Computed values

optB88-vdW gives ordered MoTe₀.₅Se₀.₅ (space group #156) a V/N of 21 Å^3/atom.
LAK predicts that La₂AlRuO₆ (space group #123) has a V/N of 12 Å^3/atom.
GGA-PBE predicts that RhTa3O8 (space group P2/m) has a V/N of 12 Å^3/atom.
GGA-PBEsol predicts that ordered LaTa₀.₅Nb₀.₅O₄ (space group #3) (uniaxially strained by -1% along [001]) has a V/N of 13 Å^3/atom.
GGA-PBEsol gives Sn2Ge3Si3 (space group P3m1) (at 4 GPa) a V/N of 23 Å^3/atom.
PBE+D3(BJ) gives CuI (copper iodide) (space group #129) a V/N of 25 Å^3/atom. In experiments on CuI (F-43m), the volume is 27.74 Å³/atom (diffraction).
LDA gives Hg₂BiCl (space group #160) (remark: doubtful: it relaxed to a cell whose proportions differ from the given one's by over 8%) a V/N of 28 Å^3/atom.
GFN1-xTB (tight binding) gives PbGe₇ (space group #156) (uniaxially strained by +2.4% along [1-100]) a V/N of 26 Å^3/atom.
rev-vdW-DF2 gives MgSnO₂ (space group #99) a V/N of 16 Å^3/atom.
SevenNet-l3i5 (machine-learned potential) predicts that Sr2HfZrO6 (space group C2/m) has a V/N of 14 Å^3/atom.
r²SCAN predicts that Ba2YInSe5 (space group Cmc21) (+0.5% biaxial strain in the (001) plane) has a V/N of 31 Å^3/atom. Experiment gives unstrained Ba2YInSe5 (Cmc21) a volume of 29.37 Å³/atom (153 K, diffraction).
rev-vdW-DF2 predicts that GeBi₂S₄ (space group #166) has a V/N of 23 Å^3/atom.